formula; symmetry; theory; result; lab value
delafossite CuScO2; R-3m, no. 166; r2SCAN meta-GGA; "mean linear thermal expansion at 300 K 3.8 ppm/K; mean linear thermal expansion from 300 to 1000 K 5.3 ppm/K; fully quasi harmonic thermal expansion at 300 K 3.9 ppm/K; mean Gruneisen parameter at 300 K 0.63; thermal pressure at 300 K 1.6 MPa/K; zero point swelling 0.67 % of volume"; -
Cd2ZnSe3; Imm2, no. 44; r2SCAN+rVV10; "mean linear thermal expansion at 300 K 4.9 ppm/K; mean linear thermal expansion from 300 to 1000 K 5.3 ppm/K; fully quasi harmonic thermal expansion at 300 K 5.1 ppm/K; mean Gruneisen parameter at 300 K 0.56; thermal pressure at 300 K 0.84 MPa/K; zero point swelling 0.33 % of volume"; -
ScTe; P6_3/mmc, no. 194; r2SCAN meta-GGA; "mean linear thermal expansion at 300 K 14.1 ppm/K; mean linear thermal expansion from 300 to 1000 K 14.8 ppm/K; fully quasi harmonic thermal expansion at 300 K 15.2 ppm/K; electrons part of thermal expansion 0.2 ppm/K; mean Gruneisen parameter at 300 K 1.76; thermal pressure at 300 K 2.8 MPa/K"; -
SrCuO2; Cmcm; r2SCAN meta-GGA; "mean linear thermal expansion at 300 K 11.4 ppm/K; fully quasi harmonic thermal expansion at 300 K 12.0 ppm/K; mean Gruneisen parameter at 300 K 1.25; thermal pressure at 300 K 3.1 MPa/K; zero point swelling 0.74 % of volume; volume at 300 K 14.44 Å³/atom"; -
LaCoIn5; P4/mmm; r2SCAN meta-GGA; "mean linear thermal expansion at 300 K 17.7 ppm/K; fully quasi harmonic thermal expansion at 300 K 19.8 ppm/K; electrons part of thermal expansion 0.3 ppm/K; mean Gruneisen parameter at 300 K 1.91; thermal pressure at 300 K 3.3 MPa/K; zero point swelling 0.43 % of volume"; -
LaMg2Pd; Cmcm, no. 63; r2SCAN meta-GGA; "mean linear thermal expansion at 300 K 14.6 ppm/K; fully quasi harmonic thermal expansion at 300 K 15.6 ppm/K; electrons part of thermal expansion 0.1 ppm/K; mean Gruneisen parameter at 300 K 1.44; thermal pressure at 300 K 2.4 MPa/K; zero point swelling 0.48 % of volume"; -
marcasite-type RuTe2; Pnnm, no. 58; r2SCAN meta-GGA; "mean linear thermal expansion at 300 K 7.5 ppm/K; mean linear thermal expansion from 300 to 1000 K 7.9 ppm/K; fully quasi harmonic thermal expansion at 300 K 7.8 ppm/K; mean Gruneisen parameter at 300 K 1.51; thermal pressure at 300 K 2.6 MPa/K; zero point swelling 0.31 % of volume"; -
chalcopyrite BeSnP2; -; r2SCAN meta-GGA; "mean linear thermal expansion at 300 K 5.5 ppm/K; mean linear thermal expansion from 300 to 1000 K 6.9 ppm/K; fully quasi harmonic thermal expansion at 300 K 5.6 ppm/K; mean Gruneisen parameter at 300 K 0.75; thermal pressure at 300 K 1.3 MPa/K; zero point swelling 0.68 % of volume"; -
CuFeCr4S8; F-43m; r2SCAN meta-GGA; "mean linear thermal expansion at 300 K 8.1 ppm/K; mean linear thermal expansion from 300 to 1000 K 9.0 ppm/K; fully quasi harmonic thermal expansion at 300 K 8.4 ppm/K; mean Gruneisen parameter at 300 K 1.08; thermal pressure at 300 K 2.3 MPa/K; zero point swelling 0.55 % of volume"; -
Zn2Ge3O8; P4_332, no. 212; r2SCAN meta-GGA; "mean linear thermal expansion at 300 K 5.3 ppm/K; mean linear thermal expansion from 300 to 1000 K 6.9 ppm/K; fully quasi harmonic thermal expansion at 300 K 5.4 ppm/K; mean Gruneisen parameter at 300 K 0.91; thermal pressure at 300 K 2.5 MPa/K; zero point swelling 0.75 % of volume"; -
Sr2NbN3; C2/c; r2SCAN meta-GGA; "mean linear thermal expansion at 300 K 9.7 ppm/K; mean linear thermal expansion from 300 to 1000 K 10.5 ppm/K; fully quasi harmonic thermal expansion at 300 K 10.3 ppm/K; mean Gruneisen parameter at 300 K 1.15; thermal pressure at 300 K 2.2 MPa/K; zero point swelling 0.52 % of volume"; -
Ge4TeSe3; R3m; r2SCAN+rVV10; "mean linear thermal expansion at 300 K 11.5 ppm/K; mean linear thermal expansion from 300 to 1000 K 11.6 ppm/K; fully quasi harmonic thermal expansion at 300 K 12.2 ppm/K; mean Gruneisen parameter at 300 K 0.66; thermal pressure at 300 K 1.1 MPa/K; zero point swelling 0.16 % of volume"; -
α-Ti3AlC2; -; r2SCAN meta-GGA; "mean linear thermal expansion at 300 K 6.5 ppm/K; mean linear thermal expansion from 300 to 1000 K 7.8 ppm/K; fully quasi harmonic thermal expansion at 300 K 6.7 ppm/K; electrons part of thermal expansion 0.1 ppm/K; mean Gruneisen parameter at 300 K 1.30; thermal pressure at 300 K 3.2 MPa/K"; linear thermal expansion coefficient = 9 10⁻⁶/K (312 MAX phase, polycrystal, dilatometry)
BaAg2Sn2; I4/mmm; r2SCAN meta-GGA; "mean linear thermal expansion at 300 K 17.1 ppm/K; fully quasi harmonic thermal expansion at 300 K 19.1 ppm/K; electrons part of thermal expansion 0.1 ppm/K; mean Gruneisen parameter at 300 K 1.80; thermal pressure at 300 K 2.7 MPa/K; zero point swelling 0.37 % of volume"; -
Zr2Co2In; P4/mbm, no. 127; r2SCAN meta-GGA; "mean linear thermal expansion at 300 K 9.2 ppm/K; mean linear thermal expansion from 300 to 1000 K 9.7 ppm/K; fully quasi harmonic thermal expansion at 300 K 9.6 ppm/K; electrons part of thermal expansion 0.1 ppm/K; mean Gruneisen parameter at 300 K 1.46; thermal pressure at 300 K 3.4 MPa/K"; -
alpha-Zn3V2O8; -; r2SCAN meta-GGA; "mean linear thermal expansion at 300 K 10.0 ppm/K; fully quasi harmonic thermal expansion at 300 K 10.8 ppm/K; mean Gruneisen parameter at 300 K 1.35; thermal pressure at 300 K 3.8 MPa/K; zero point swelling 0.74 % of volume; volume at 300 K 11.22 Å³/atom"; linear thermal expansion coefficient = 18.1 10⁻⁶/K (298 to 873 K, mean coefficient)
LaPdIn; P-62m, no. 189; r2SCAN meta-GGA; "mean linear thermal expansion at 300 K 14.4 ppm/K; mean linear thermal expansion from 300 to 1000 K 14.7 ppm/K; fully quasi harmonic thermal expansion at 300 K 15.5 ppm/K; electrons part of thermal expansion 0.1 ppm/K; mean Gruneisen parameter at 300 K 2.00; thermal pressure at 300 K 3.4 MPa/K"; -
NiPt3Si4; P2_1/m, no. 11; r2SCAN meta-GGA; "mean linear thermal expansion at 300 K 9.5 ppm/K; mean linear thermal expansion from 300 to 1000 K 10.2 ppm/K; fully quasi harmonic thermal expansion at 300 K 10.1 ppm/K; electrons part of thermal expansion 0.1 ppm/K; mean Gruneisen parameter at 300 K 2.01; thermal pressure at 300 K 5.3 MPa/K"; -
ordered Mg0.75Cd0.25O; Pmn2_1, no. 31; r2SCAN meta-GGA; "mean linear thermal expansion at 300 K 4.9 ppm/K; mean linear thermal expansion from 300 to 1000 K 6.8 ppm/K; fully quasi harmonic thermal expansion at 300 K 5.0 ppm/K; mean Gruneisen parameter at 300 K 0.71; thermal pressure at 300 K 1.7 MPa/K; zero point swelling 0.85 % of volume"; -
MoN; P6_3/mmc, no. 194; r2SCAN meta-GGA; "mean linear thermal expansion at 300 K 7.3 ppm/K; mean linear thermal expansion from 300 to 1000 K 8.5 ppm/K; fully quasi harmonic thermal expansion at 300 K 7.8 ppm/K; electrons part of thermal expansion 0.1 ppm/K; mean Gruneisen parameter at 300 K 2.45; thermal pressure at 300 K 7.9 MPa/K"; -
farringtonite Mg3(PO4)2; P2_1/c, no. 14; r2SCAN meta-GGA; "mean linear thermal expansion at 300 K 7.7 ppm/K; mean linear thermal expansion from 300 to 1000 K 9.5 ppm/K; fully quasi harmonic thermal expansion at 300 K 7.9 ppm/K; mean Gruneisen parameter at 300 K 0.79; thermal pressure at 300 K 1.7 MPa/K; zero point swelling 0.96 % of volume"; linear thermal expansion coefficient = 7.97 10⁻⁶/K (farringtonite, Mg3(PO4)2-I, 293 K, high-temperature powder XRD)
MgO2; Pa-3; r2SCAN meta-GGA; "mean linear thermal expansion at 300 K 8.8 ppm/K; mean linear thermal expansion from 300 to 1000 K 11.0 ppm/K; fully quasi harmonic thermal expansion at 300 K 9.0 ppm/K; mean Gruneisen parameter at 300 K 1.15; thermal pressure at 300 K 3.6 MPa/K; zero point swelling 1.09 % of volume"; -
Ti5B6; Cmmm, no. 65; r2SCAN meta-GGA; "mean linear thermal expansion at 300 K 5.8 ppm/K; mean linear thermal expansion from 300 to 1000 K 7.6 ppm/K; fully quasi harmonic thermal expansion at 300 K 5.9 ppm/K; electrons part of thermal expansion 0.1 ppm/K; mean Gruneisen parameter at 300 K 1.34; thermal pressure at 300 K 3.8 MPa/K"; -
B20 RuGe; P2_13, no. 198; r2SCAN meta-GGA; "mean linear thermal expansion at 300 K 6.9 ppm/K; mean linear thermal expansion from 300 to 1000 K 7.3 ppm/K; fully quasi harmonic thermal expansion at 300 K 7.2 ppm/K; mean Gruneisen parameter at 300 K 1.41; thermal pressure at 300 K 3.8 MPa/K; zero point swelling 0.29 % of volume"; -